DFT results

Compound, Symmetry, System, Method, V/N [Å³ per atom], measured
cubic perovskite BaBiO3, -, at a pressure of 1.5 GPa, DFT (r2SCAN), 17, BaBiO3 (C2/m) at ambient pressure: volume = 16.51 Å³/atom (diffraction)
Co4NiPt4Cu, #8, at a pressure of 3 GPa, DFT (PBEsol), 12, -
Ga3Al5As3Sb5, R3m, -, DFT (r2SCAN), 27, -
Hf2TiWNi2Si6, #8, -, DFT (PBEsol), 15, -
MgHfRh4Zn2, P4/mmm, P4/mmm order with 33% unlike pairs, MACE-MPA-0 (machine-learned potential), 15, -
CsCl-type RhIn, -, -, AM05, 16, volume = 16.32 Å³/atom (diffraction)
TaFeB, #63, at a pressure of 8 GPa, DFT (PBEsol), 11, -
VRh3, P63/mmc, -, DFT (r2SCAN), 13, VRh3 (Pm-3m): volume = 13.55 Å³/atom (diffraction)
YCu4Ga, #65, -, DFT (PBEsol), 15, -
In6PAs2Sb3, Cm, -, hybrid DFT (HSE06), 31, -
Zr2Nb2Si3, #12, -, r2SCAN+rVV10, 18, -
CoPtAg2Al4, #99, -, hybrid DFT (HSE06), 15, -
Ti2Co3NiSiGe3, #1, -, hybrid DFT (HSE06), 13, -
Li3LaSb2, #164, -, DFT (PBEsol), 22, -
Cs2Te5, #12, -, PET-MAD-S 1.6 (machine-learned potential), 43, -
Au7Cu2In2, Immm, +1.5% biaxial strain in the (001) plane, DFT (PBEsol), 18, -